{"formula": "willemite-II silicon nitride", "case": "+1.2% uniaxial strain along [111]", "experiment": "unstrained Si3N4 (hexagonal): density 3.2 g/cm³ (293 K)", "xc": "DFT-PBE", "lattice parameter a [Å]": 6.505, "mass density [g/cm^3]": 3.385, "mean NN distance [Å]": 1.756, "d_min(Si–first shell) [Å]": 1.755, "maximum first-shell Si–neighbour separation r_max [Å]": 1.765, "strain averaged over the two transverse directions [%]": -0.206}
{"formula": "indium(I) chloride (InCl)", "sg": "Cmcm, No. 63", "case": "-2.4% uniaxial strain along [010]", "experiment": "unstrained InCl (red, Cmcm): density 4.18 g/cm³ (298 K)", "xc": "DFT-PBEsol", "lattice parameter a [Å]": 4.266, "b lattice parameter [Å]": 11.61, "unit-cell edge length c [Å]": 4.406, "mass density [g/cm^3]": 4.576, "mean NN distance [Å]": 2.807, "d_min(In–first shell) [Å]": 2.807}
{"formula": "Na2PbSnO4", "sg": "P-6m2", "xc": "DFT-PBE", "lattice parameter a [Å]": 4.021, "unit-cell edge length c [Å]": 9.467, "mass density [g/cm^3]": 5.460, "mean NN distance [Å]": 2.189}
{"formula": "MgZn₂O₃", "sg": "P3m1, No. 156", "xc": "DFT (LDA)", "lattice parameter a [Å]": 3.194, "unit-cell edge length c [Å]": 7.774, "mass density [g/cm^3]": 4.909, "mean NN distance [Å]": 1.948}
{"formula": "InCu₃O₂", "sg": "Cmce, No. 64", "xc": "DFT-PBEsol", "remark": "doubtful", "lattice parameter a [Å]": 5.855, "unit-cell edge length c [Å]": 8.658}
{"formula": "lanthanum trihydride (LaH₃)", "sg": "Fm3̄m, No. 225", "experiment": "a = 5.6 Å (BiF3 type (D03)), density 5.14 g/cm³ (powder)", "xc": "DFT-PBE", "lattice parameter a [Å]": 5.570, "mass density [g/cm^3]": 5.454, "mean NN distance [Å]": 2.412, "d_min(La–first shell) [Å]": 2.412, "maximum first-shell La–neighbour separation r_max [Å]": 2.412}
{"formula": "monoclinic InGaO₃", "sg": "C2/m, No. 12", "case": "+3% biaxial strain in the (010) plane", "xc": "DFT-PBEsol", "lattice parameter a [Å]": 13.39, "b lattice parameter [Å]": 3.174, "unit-cell edge length c [Å]": 6.200, "mass density [g/cm^3]": 5.988, "mean NN distance [Å]": 1.923, "d_min(Ga–first shell) [Å]": 1.855}
{"formula": "Ag2CuSn", "sg": "P3m1", "xc": "DFT-PBEsol", "lattice parameter a [Å]": 3.037, "unit-cell edge length c [Å]": 8.762, "mass density [g/cm^3]": 9.442, "mean NN distance [Å]": 2.719}
{"formula": "CdSn₅Se₆", "sg": "Cmm2, No. 35", "xc": "rVV10", "lattice parameter a [Å]": 7.594, "b lattice parameter [Å]": 22.29, "unit-cell edge length c [Å]": 4.097, "mass density [g/cm^3]": 5.650, "mean NN distance [Å]": 2.899, "d_min(Cd–first shell) [Å]": 2.733}
{"formula": "Ruddlesden–Popper Li₂SrTa₂O₇", "sg": "I4/mmm, No. 139", "experiment": "a = 3.95, c = 18.2 Å (diffraction)", "xc": "DFT-PBE", "lattice parameter a [Å]": 3.974, "unit-cell edge length c [Å]": 18.50, "mass density [g/cm^3]": 6.539, "mean NN distance [Å]": 2.049, "d_min(Li–first shell) [Å]": 2.082, "maximum first-shell Li–neighbour separation r_max [Å]": 2.082}
{"formula": "Zn4InGaO7", "sg": "P63/mmc", "case": "-1.2% biaxial strain in the (0001) plane", "experiment": "unstrained Zn4InGaO7 (P63/mmc): a = 3.285, c = 32.906 Å (single crystal, single-crystal XRD)", "xc": "DFT-PBE", "lattice parameter a [Å]": 3.285, "unit-cell edge length c [Å]": 33.63, "mass density [g/cm^3]": 5.897, "mean NN distance [Å]": 1.994, "d_min(O–first shell) [Å]": 1.897, "maximum first-shell O–neighbour separation r_max [Å]": 2.202}
{"formula": "CdZn3Cr4O12", "sg": "Im-3", "xc": "PBE+U", "lattice parameter a [Å]": 7.421}